DFT results

| compound | space group | case | method | result | experiment |
|---|---|---|---|---|---|
| NbW3Si8 | Immm | - | PET-OMat-S (machine-learned potential) | V/N 14.0 Å³/atom | - |
| Fe$_2$Mn | C2/m, monoclinic | uniaxially strained by +2.4% along [001] | GGA-PBEsol | net magnetic moment μ 0.00 Bohr magnetons per atom | - |
| VPt2Se4Te2 | P-3m1 | at 2 GPa | PBE+D3(BJ) | ΔV/V$_0$ -2.972 % | - |
| cubic perovskite CaO$_3$Ti | - | - | MACE-MPA-0 (machine-learned potential) | V/N 11.8 Å³/atom | CaO3Ti (Pnma): volume 11.18 Å³/atom (diffraction) |
| O$_5$PbTe$_2$ | P2$_1$/c, monoclinic | - | GGA-PBEsol | V/N 17.5 Å³/atom | - |
| rhombohedral C2 Nb1 Ti1 W1 | R3m, rhombohedral | lattice fixed to that of TiWMoC2 | r²SCAN | density of states N(E) averaged over approximately E$_F$ ± 0.2 eV 0.337 states/eV per atom | - |
| HLiO | P4/nmm, tetragonal | +1% equibiaxial strain in (001) | HSE06@PBE | computed minimum vertical band gap 6.176 eV | - |
| HfSi$_4$WZr$_2$ | Pm, monoclinic | - | r²SCAN | V/N 16.4 Å³/atom | - |
| Ba2BiTaO6 | P4/mmm | at 7.5 GPa | r²SCAN | V/N 15.1 Å³/atom | - |
| rock-salt AlN | - | - | DFT-LDA | V/N 8.1 Å³/atom | AlN (P63mc): volume 10.43 Å³/atom (diffraction) |
| ordered Mg$_{0.8}$Zn$_{0.2}$S | I4/m, tetragonal | - | GGA-PBE | isotropic shear modulus μ (Hill approximation) 49.81 GPa; polycrystalline Young's modulus (Hill) 122.8 GPa; elastic stiffness c11 139.1 GPa; elastic stiffness c12 45.10 GPa; elastic stiffness c13 45.67 GPa | - |
| WPtSe4 | P2/m | - | rVV10 | E$_f$ -0.17 eV atom⁻¹ | - |